First-principles data

formula, symmetry, case, method, remark, calculated band gap [eV], expt.
h-MgO, -, "(11-20)-oriented surface, t_film = 7.0 Å", HSE06@PBE, -, 4.59, "bulk MgO (NaCl type, Fm-3m): band gap 8.0 eV"
HgZn3Se4, Cm, -, HSE06@PBE, -, 1.40, -
ordered CuS₀.₅Te₀.₅, P4mm, "freestanding sheet, 4-layer slab", r2SCAN, -, 0.00, -
Bi₂InSbS₂Te₄, Pm, -, r2SCAN+rVV10, -, 0.74, -
Si₂N₂O, Cmc2₁, "(010)-oriented surface, t_film = 8.3 Å", HSE06, -, 4.47, -
chalcopyrite AgInS₂, I-42d, "(110)-oriented surface, t_film = 4.2 Å", HSE06@PBE, -, 2.98, "bulk AgInS2 (chalcopyrite, I-42d): band gap 1.9 eV"
PbBi₂Te₄, R3m, "freestanding sheet, 1 ML", HSE06, "doubtful: the step to a band edge, which was taken from another method's bands, may not hold here", 0.17, bulk PbBi2Te4 (phase not stated): band gap 0.2 eV (approximate)
Cd₂Zn₈Te₃S₃Se₄, Pm, -, HSE06@PBE, -, 1.58, -
HfTaSe₄, C2/m, -, r2SCAN+SOC, -, 0.00, -
SiGeO4, Cmmm, "(100) surface, 9.2 Å film", HSE06@PBE, -, 4.22, -
O3-NaCoO₂, -, "(11-20)-oriented surface, t_film = 8.7 Å", HSE06, -, 2.55, -
AsN, Cmc21, "sheet, 1 layer", HSE06@PBE, -, 2.79, -
Ga₆Te₃Se₂S, -, freestanding sheet, PBE, -, 1.19, -
ordered W₀.₅Mo₀.₅S₂, Cm, "freestanding sheet, 2-layer slab", optB88-vdW, -, 1.20, "W0.5Mo0.5S2 (alloy, P63/mmc): optical gap 1.87 eV (1 layer, reflectance contrast at room temperature)"
InAlSeTe, -, sheet, PBEsol, -, 0.57, -
Ga₃AsSb₂, Imm2, "(100)-oriented surface, t_film = 4.3 Å", PBE, -, 1.09, -
wurtzite AlAs, P63mc, -, PBEsol0, -, 3.06, AlAs (F-43m): band gap 2.2 eV (0 K)
In₂O₃, C2/c, "(001)-oriented surface, t_film = 5.3 Å", HSE06@PBE, -, 3.05, "bulk In2O3 (bixbyite, Ia-3): band gap 2.7 eV (indirect, from optical absorption, approximate)"
BaSrF4, Pmn21, "(100) surface, 4.0 Å film", HSE06@PBE, -, 8.38, -
InN, F-43m, "(110)-oriented surface, t_film = 3.5 Å", PBE, -, 1.37, "bulk InN (zincblende, F-43m): band gap 0.61 eV (direct)"
InGaS₃, R3c, "(11-20)-oriented surface, t_film = 6.4 Å", HSE06@PBE, -, 2.13, bulk InGaS3 (P61): band gap 2.73 eV (imaging spectroscopic ellipsometry)
GaAs, -, "(110)-oriented surface, t_film = 4.0 Å", PBE, -, 1.52, "bulk GaAs (zincblende, F-43m): band gap 1.42 eV (300 K, spectroscopic ellipsometry)"
RbLi₂H₃, P-3m1, -, PBEsol, "doubtful: the cells may differ in a second way, such as a distortion that only some of them made, so their differences needn't come from the stated change", 2.23, -
Al2O3, -, "(100) film, about 12 Å thick", GLLB-SC, -, 7.99, -
alpha′-Ag₃In, -, -, LDA, -, 0.00, -
Ga₂Al₂As₃P, Pm, -, PBE0@PBE, -, 2.43, -
rock-salt NaCl, Fm-3m, "(110) surface, 10.1 Å film", WC, -, 4.30, "bulk NaCl (rocksalt, Fm-3m): band gap 8.4 eV (80 K, direct, Γ15(3/2)-Γ1 interband threshold, optical absorption)"
CsPbBr2Cl, P4/mmm, -, PBEsol0, -, 2.66, "CsPbBr2Cl (alloy, Pnma): band gap 2.59 eV"
AuFeTe2, P-3m1, "(10-10) surface, 7.2 Å film", PBEsol, doubtful, 0.00, -
tetragonal MoB, -, "(110)-oriented surface, t_film = 6.5 Å", PBEsol, -, 0.00, "bulk MoB (α, I41/amd): band gap 0 eV (metallic, no gap)"
tetragonal AgI, P4/nmm, "sheet, 3 layers", r2SCAN+rVV10, -, 1.85, bulk AgI (cubic): band gap 2.8 eV
ordered Zn₀.₅Cd₀.₅Te, P-4m2, -, HSE06@PBE, -, 1.85, -